At the vdW-DF-cx level, Cu6Sn5 (C2/c) shows an elastic constant C33 of 147 GPa, an elastic constant C44 of 35.7 GPa and an elastic constant C66 of 42.2 GPa. When Al (Fm-3m) is measured, the C44 is 28.5 GPa (single crystal, 293 K, ultrasonic). At the r2SCAN+rVV10 level, Al shows an elastic constant C33 of 146 GPa, an elastic constant C44 of 48.5 GPa and an elastic constant C66 of 48.5 GPa. Measurements on RbF (Fm-3m) find a C44 of 9.1 GPa (rock salt, single crystal). At the AM05 level, rock-salt RbF (Fm-3m) shows an elastic constant C33 of 48.0 GPa, an elastic constant C44 of 11.3 GPa and an elastic constant C66 of 11.3 GPa. Experiment gives CeO2 (Fm-3m) a C44 of 60 GPa (Brillouin scattering). According to rVV10, ceria (CeO2) has an elastic constant C33 of 323 GPa, an elastic constant C44 of 52.1 GPa and an elastic constant C66 of 52.1 GPa.